{"formula": "Cd5HgS6", "sg": "P3m1", "xc": "LDA", "enthalpy of formation [eV atom⁻¹]": -0.60}
{"formula": "thorium disilicide", "sg": "I4/mmm", "xc": "r2SCAN+SOC", "enthalpy of formation [eV atom⁻¹]": -0.24, "lab value": "ThSi2 (I41/amd): formation enthalpy -167 kJ/mol (give or take 0.021, by direct synthesis calorimetry)"}
{"formula": "A15 V3Au", "sg": "Pm-3n", "xc": "PBE", "remark": "doubtful: it includes the strain energy of another functional's geometry", "enthalpy of formation [eV atom⁻¹]": -0.03}
{"formula": "ordered Si0.5Sn0.5", "sg": "Fm-3m", "xc": "PW91", "enthalpy of formation [eV atom⁻¹]": 0.35}
{"formula": "niobium hafnium silicide (Nb2HfSi6)", "sg": "C222", "xc": "r²SCAN", "enthalpy of formation [eV atom⁻¹]": -0.52}
{"formula": "Cs4Se3Si3", "sg": "Fmm2", "xc": "LAK", "remark": "doubtful: it includes the strain energy of another functional's geometry", "enthalpy of formation [eV atom⁻¹]": -0.54}
{"formula": "HfN4Si2", "sg": "P2_1/m", "xc": "MACE-MPA-0 (machine-learned potential)", "enthalpy of formation [eV atom⁻¹]": -1.18}
{"formula": "GeO8Zr3", "sg": "Immm", "xc": "PBE", "enthalpy of formation [eV atom⁻¹]": -2.91}
{"formula": "ordered MgGa0.5In1.5O4", "sg": "R-3m", "xc": "rSCAN", "remark": "doubtful: it includes the strain energy of another functional's geometry", "enthalpy of formation [eV atom⁻¹]": -2.22}
{"formula": "scandium gallium nitride (Sc5GaN6)", "sg": "P-3m1", "xc": "PBE", "remark": "doubtful: it includes the strain energy of another functional's geometry", "enthalpy of formation [eV atom⁻¹]": -1.60}
{"formula": "scandium indium aluminum nitride (ScInAlN3)", "sg": "Cm", "case": "Cm order with 29% unlike pairs", "xc": "PBE", "enthalpy of formation [eV atom⁻¹]": -0.94}
{"formula": "indium gallium aluminum arsenide (InGaAlAs3)", "sg": "P3m1", "xc": "PET-OMat-S (machine-learned potential)", "enthalpy of formation [eV atom⁻¹]": -0.32}